DFT results

Calculations on rhombohedral NbTaLi2O6 [R3, rhombohedral] (-0.8% uniaxial strain along [11-20]) with PET-MAD-S 1.6 (machine-learned potential) yield a volume of 10 Å³ per atom.
With Stillinger-Weber (force field), we obtain for orthorhombic HgCdSSe [Pmm2, orthorhombic] a volume of 26 Å³ per atom.
With PET-OMat-S (machine-learned potential), we obtain for rhombohedral AlCo8Ta3 [R3m, rhombohedral] a volume of 12 Å³ per atom.
Calculations on triclinic Sn2SiGeO8 [P1, triclinic] (-0.8% biaxial strain in the (010) plane) with DFT-PBEsol yield a volume of 18 Å³ per atom.
With PBE+D3(BJ), we obtain for monoclinic InTe [C2/m, monoclinic] a volume of 30 Å³ per atom. Experimentally, InTe (Fm-3m) has a volume of 29.22 Å³/atom (diffraction).
With DFT (LDA), we obtain for trigonal Se [P3121, trigonal] (at 1.5 GPa) a volume of 23 Å³ per atom. Experiment gives Se (P3121) at ambient pressure a volume of 27.26 Å³/atom (diffraction).
With DFT-PBE, we obtain for PbZrO3 [P4mm] a volume of 15 Å³ per atom. Measurements on PbZrO3 (Pbam) find a volume of 14.27 Å³/atom (100 K, diffraction).
With DFT (LDA), we obtain for hexagonal NbWS4 [P-6m2, hexagonal] a volume of 18 Å³ per atom.
With PET-MAD-S 1.6+D3(BJ) (machine-learned potential), we obtain for hexagonal ZnTe [P63mc, hexagonal] (at 4 GPa) a volume of 26 Å³ per atom. When ZnTe (F-43m) at ambient pressure is measured, the volume is 28.08 Å³/atom (diffraction).
Calculations on ZrNbMo2N4 [P2/m] (-0.75% biaxial strain in the (001) plane) with PET-OMat-S (machine-learned potential) yield a volume of 11 Å³ per atom.
Calculations on orthorhombic SnZnCTe [I212121, orthorhombic] (-2% biaxial strain in the (001) plane) with DFT-PBE yield a volume of 22 Å³ per atom.
With PET-OMat-S (machine-learned potential), we obtain for tetragonal GaIn2As3 [I-4m2, tetragonal] (-2.4% biaxial strain in the (001) plane) a volume of 27 Å³ per atom.
Calculations on orthorhombic GaLiSe2 [Ibam, orthorhombic] with DFT-PBEsol yield a volume of 21 Å³ per atom. In the lab, GaLiSe2 (Pna21) shows a volume of 22.98 Å³/atom (diffraction).
Calculations on tetragonal Co4Fe [I4/mmm, tetragonal] (-1% uniaxial strain along [100]) with DFT-PBEsol yield a volume of 10 Å³ per atom.
Calculations on β-VLi3O4 (at 6 GPa) with DFT-PBEsol yield a volume of 10 Å³ per atom. As measured, VLi3O4 (Pmn21) at ambient pressure has a volume of 10.65 Å³/atom (diffraction).
With LAK, we obtain for tetragonal IrSe2 [P42/mnm, tetragonal] a volume of 22 Å³ per atom. When IrSe2 (Pnma) is measured, the volume is 19.35 Å³/atom (diffraction).